bismuth stannate (C2/m, monoclinic) by PBEsol => volume 17.3 Å³/atom
CsK3H4 (I4/mmm) by r²SCAN+D3(BJ) => volume 24.8 Å³/atom
CoBiTe (Pmn21, orthorhombic) by HSE06 => volume 22.0 Å³/atom
MoTa4NbC6 (P3m1, trigonal) by rSCAN => volume 11.0 Å³/atom
V3Zn (Pm-3n, cubic) by MACE-MPA-0 (machine-learned potential) => volume 13.5 Å³/atom
In3AlN4 (P-43m, cubic), -1% biaxial strain in the (001) plane by PET-MAD-S 1.6 (machine-learned potential) => volume 14.0 Å³/atom
zinc sulfide (P3m1, trigonal) by PBEsol => volume 19.2 Å³/atom [expt.: ZnS (P63mc): volume 19.81 Å³/atom (diffraction)]
chromium tetraboride (Pnnm, orthorhombic) by SCAN+rVV10 => volume 7.3 Å³/atom [expt.: CrB4 (Immm): volume 7.48 Å³/atom (293 K, diffraction)]
Li2SnSSe2 (Imm2, orthorhombic) by MS0 => volume 24.0 Å³/atom
In2CdF4 (I4/mmm, tetragonal), +3.6% biaxial strain in the (001) plane by optB88-vdW => volume 18.0 Å³/atom
Hf3S4Se2 (P31m) by MACE-MPA-0+D3(BJ) (machine-learned potential) => volume 22.3 Å³/atom
CaSiPAs (I212121) by r²SCAN => volume 22.9 Å³/atom